Computed values

| Compound | Symmetry | Case | Theory | Remark | Result | experiment |
|---|---|---|---|---|---|---|
| Ba3Zr2PbO9 | P-3m1, #164 | -2.25% biaxial strain in the (0001) plane | MACE-MPA-0 (machine-learned potential) | - | total energy per atom referenced to zero strain 12.37 meV atom⁻¹; mean in-plane stress σ∥ (positive = tensile) -5.726 GPa | - |
| rocksalt magnesium selenide | - | -2% biaxial strain in the (001) plane | GGA-PBEsol | - | average volume per atom 20 Å^3/atom | - |
| TaPtS3Se | Pm, #6 | - | SCAN+rVV10 | - | average volume per atom 20 Å^3/atom | - |
| Mn2Ru4Al3In3 | I4/mmm | - | r²SCAN | - | theoretical density 8.499 g/cm^3; ⟨d⟩ from the Ru site to its 12 NNs 2.832 angstrom | - |
| IBr3Cl4 | Pm | - | r2SCAN+D3(BJ) | - | average volume per atom 33 Å^3/atom | - |
| W3MoSi2C6 | P3m1, #156 | - | r²SCAN | - | average volume per atom 12 Å^3/atom | - |
| RbInO2 | R-3m, #166 | - | r2SCAN+rVV10 | - | effective mass of electrons 0.30 m₀ | - |
| ordered Sn0.3Si0.7 | I-4m2, #119 | at 0.5 GPa | GGA-PBEsol | without LO-TO splitting | maximum zone-center phonon frequency (no LO-TO splitting) 465 cm-1 | - |
| Nb2Os | P-3m1 | - | SevenNet-l3i5 (machine-learned potential) | without LO-TO splitting | maximum zone-center phonon frequency (no LO-TO splitting) 198 cm-1 | - |
| Ti2SnGeO8 | Cmmm, #65 | - | GGA-PBEsol | - | B0 215 GPa | - |
| MgAgAs-type ScAuSn | - | at 8 GPa | AM05 | - | average volume per atom 21 Å^3/atom | ScAuSn (F-43m) at ambient pressure: volume 22.04 Å³/atom (diffraction) |
| CsCdCl3 (caesium cadmium chloride) | P6_3/mmc, #194 | on the lattice of FrCdCl3 | rev-vdW-DF2 | - | computed direct band gap 3.613 eV | CsCdCl3 (hexagonal perovskite, P63/mmc): optical gap 5.13 eV (nanostructure, diffuse reflectance UV-vis) |